DFT results

Na₂O₄SnZn [C222₁, no. 20] was studied in DFT (r2SCAN), where its theoretical band-gap energy equals 2.23 eV.
Within MACE-MPA-0 (machine-learned potential), FeCo2NiB4 [Pm] is found to have a G_Hill of 121.9 GPa, an isotropic Young's modulus in the Voigt–Reuss–Hill (VRH) scheme of 316.8 GPa, a Hill-averaged Poisson ratio of 0.300, a longitudinal sound speed in the polycrystalline material of 7.633 km s⁻¹, a speed of sound (shear waves, polycrystal) of 4.082 km s⁻¹ and an elastic-constant Debye temperature TD of 683.8 K.
Al₃Pt₂ [P3̄m1, no. 164] (-2.4% biaxial strain in the (0001) plane, other dimensions held) was studied in DFT (PBEsol) (remark: without LO-TO splitting), where its top zone-centre optical mode equals 378 cm⁻¹.
Within r2SCAN+D3(BJ), Mo₃ReS₈ [Imm2, no. 44] is found to have a lattice constant a of 3.163 angstrom, a unit-cell edge length b of 24.56 angstrom, a lattice constant c of 5.503 angstrom, a volumetric mass density of 5.674 g/cm^3, an average nearest-neighbor distance of 2.390 angstrom and a minimum distance from Mo to its nearest neighbors of 2.394 angstrom.
Within PBE+D3(BJ), ordered SnS₁.₂₅Se₀.₇₅ [Cm, no. 8] (Cm order with 46% unlike pairs) is found to have a theoretical band-gap energy of 0.65 eV. Experimentally, SnS1.25Se0.75 (alloy, P-3m1) has an optical gap of 1.71 eV (300 K, piezoreflectance).
Within PET-OMat-S (machine-learned potential), GaIn₅P₆ [P3m1, no. 156] is found to have an elastic stiffness c44 of 28.27 GPa.
Within DFT-LDA, BaO₆SrZr₂ [P4/mmm, no. 123] is found to have a me* of 0.47 mₑ.
Within DFT-LDA, AlAu [R3̄m, no. 166] (remark: without LO-TO splitting) is found to have a top zone-centre optical mode of 279 cm⁻¹.
Within DFT (PBE), SrCaTiO4 [I4mm] is found to have a hole effective mass (harmonic mean over directions) of 1.484 mₑ.
Within DFT (PBEsol), InNaTe₂ [I4/mcm, no. 140] (at 2 GPa) is found to have a theoretical minimum direct band gap of 0.689 eV.
CuGe₂Na₂O₆ [P2₁/c, no. 14] was studied in SevenNet-0 (machine-learned potential), where its formation energy equals -1.56 eV/atom.
F₂NbTe [P4/mmm, no. 123] (+2.4% biaxial strain in the (001) plane) was studied in DFT-LDA, where its average DOS within approximately ±0.2 eV of the Fermi level equals 0.566 states/eV per atom, its Fermi velocity averaged over the Fermi surface equals 4.647 10⁵ m/s, its E(ε) − E(0) equals 17.70 meV per atom and its average in-plane stress (tensile positive) equals 5.454 GPa.